First-principles data

formula  symmetry  system  theory  remark  result  lab value
Cd1 Rb2 Sb2 Sr1  P-4m2  -  HSE06  -  mean electron effective mass 0.13 electron masses  -
K4 O4 Ru1  C2/m  -  HSE06  -  net magnetic moment 0.2 μB per atom  -
Cs2 I6 Po1  Fm-3m  ε$_{biax}$ = +4.5% in the (110) plane  PBEsol  -  energy relative to the unstrained cell 10.56 meV/atom; mean in-plane stress, positive in tension 0.744 GPa  -
europium hydride chloride (EuHCl)  P4/nmm  +1% uniaxial deformation along [110]  r2SCAN  -  largest spin moment on one atom 6.806 μB; energy relative to the unstrained cell 0.418 meV/atom; uniaxial stress, positive in tension 0.714 GPa  -
C6H9N3S2  P21  at 0.5 GPa  GW (G0W0@r²SCAN)  -  theoretical band gap 3.8 eV  -
TiMo3Se7Te  P3m1  -  HSE06+D3(BJ)  -  density of states within about 0.4 eV of the Fermi level 0.111 states/eV per atom  -
ordered Zr$_{0.5}$Ti$_{0.5}$SiSe  P4mm  -  SOGGA  -  shear modulus (Hill average) 89.61 GPa; Young's modulus (Hill average) 217.3 GPa; elastic constant C11 244.2 GPa; elastic constant C12 83.76 GPa; elastic constant C13 79.53 GPa; elastic constant C33 175.1 GPa  -
plumbous oxide (PbO)  Fm-3m  constrained to the BaO lattice  HSE06  -  theoretical smallest direct gap 0.620 eV  unstrained PbO (P4/nmm): smallest direct gap 2.84 eV (300 K, optical absorption)
Ir2 Mg2 Sc1 Ti1 Zn2  P-4m2  constrained to the Mg$_2$TiVIr$_2$Zn$_2$ lattice  rev-vdW-DF2  -  density of states within about 0.2 eV of the Fermi level 0.622 states/eV per atom  -
ordered Sc$_{0.75}$In$_{0.25}$N  C2/c  ε$_{biax}$ = -1.5% in the (001) plane  PBEsol  -  hole mass (harmonic mean over directions) 0.597 m_e; energy relative to the unstrained cell 7.948 meV/atom; mean in-plane stress, positive in tension -7.269 GPa  -
As1 B8 N2 P3 Sb2  C2  -  r2SCAN  -  mean distance from the B site to its first shell of neighbours 1.621 Å  -
La1 O1 Se1  Cmce  -  r2SCAN  -  onset of strong absorption (10 per μm) 2.430 eV; reflectance at 589 nm 24.79 %; refractive index at 589 nm 2.967; extinction coefficient at 589 nm 0.210; refractive index at 193 nm 2.442; extinction coefficient at 193 nm 1.250  -
Ca1 Fe1 O1 S1  Cmc2$_1$  -  MACE-MPA-0 (machine-learned potential)  -  elastic Debye temperature 332.8 K  -
Cs2 Ni1 Rh2 S4  Cm  -  r2SCAN  -  energy relative to the Fmmm order 3.141 meV/atom  -
Co1 Mn1 V6  Cmmm  (010)-plane biaxial strain: +1.5%, cell clamped out of plane  PBEsol  -  density of states within about 0.4 eV of the Fermi level 0.926 states/eV per atom; energy relative to the unstrained cell 8.971 meV/atom; mean in-plane stress, positive in tension 7.584 GPa  -
ordered In$_{0.75}$Ga$_{0.25}$P$_{0.75}$As$_{0.25}$  Cm  -  PBEsol  -  theoretical band gap 0.3 eV  -
Cd2Pb3S3Se2  R-3m  on the lattice of Mg2Pb3S3Se2  r2SCAN  -  theoretical smallest direct gap 1.134 eV  -
Ge5 Sr1 Te6  C2/m  -  HSE06  doubtful  hole mass (harmonic mean over directions) 0.115 m_e  -
Au2 Ge2 Sc1 Y1  P3m1  -  r²SCAN+rVV10  doubtful: it includes the strain energy of another functional's geometry  formation energy -0.9 eV per atom  -
CePt4In  F-43m  +2% biaxial strain in the (001) plane  HSE06  -  density of states within about 0.2 eV of the Fermi level 0.553 states/eV per atom; energy relative to the unstrained cell 10.31 meV/atom; mean in-plane stress, positive in tension 4.282 GPa  -
RhPt5  P4/mmm  +4.5% biaxial strain in the (001) plane, other dimensions held  r2SCAN  -  density of states within about 0.2 eV of the Fermi level 1.984 states/eV per atom; mean in-plane stress, positive in tension 19.85 GPa  -
Hf4 S2 Se10 Ti1 Zr1  P1  ε$_{biax}$ = +3% in the (001) plane  r²SCAN+D3(BJ)  -  longest distance from Zr to its first shell of neighbours 2.708 Å; strain normal to the (001) plane -1.354 %  -
Cu2ZnSi2  C2/m  -1% biaxial strain in the (001) plane  HSEsol  -  theoretical band gap 0.0 eV  -
Heusler TiCo$_2$Al  -  uniaxial [001] strain of +3%, laterally clamped  LDA  -  density of states within about 0.2 eV of the Fermi level 0.870 states/eV per atom; mean Fermi velocity 2.389 10⁵ m/s; spin polarisation near the Fermi level 7.75 %; largest spin moment on one atom 0.160 μB  unstrained TiCo2Al (Fm-3m): ordered moment 0.35 μB (for Co)
In5CN4  I4/m  -  WC  doubtful: it includes the strain energy of another functional's geometry  formation energy 0.3 eV per atom  -
Li5SbO4  C2/m  -  TPSS  doubtful: it includes the strain energy of another functional's geometry  formation energy -1.6 eV per atom  -
SnTiSSe3  Pm  -  r²SCAN+rVV10  -  density 5.052 g/cm³; mean distance to the nearest neighbour 2.550 Å; lattice constant a 6.069 Å; lattice constant b 3.631 Å; lattice constant c 6.498 Å; β of the conventional cell 90.99 °  -
ordered PbSe$_{0.5}$S$_{1.5}$  Cmmm  -  PBEsol  -  density of states within about 0.4 eV of the Fermi level 0.064 states/eV per atom; energy relative to the Fmm2 order -2.330 meV/atom  -
In3 Pd4 Sn3  Pm  -  HSE06  -  theoretical band gap 0.0 eV  -
Ba1 O5 Ti1 Zr1  C2/c  -  r2SCAN  -  median energy of the optical transitions 8.127 eV  -
MnFeNi4Ga2  P4/mmm  -  PBEsol  without LO-TO splitting  highest zone-center phonon frequency 288 cm⁻¹  -
Au1 Fe1 Pd3  Cmcm  -  EAM (force field)  without LO-TO splitting  highest zone-center phonon frequency 208 cm⁻¹  -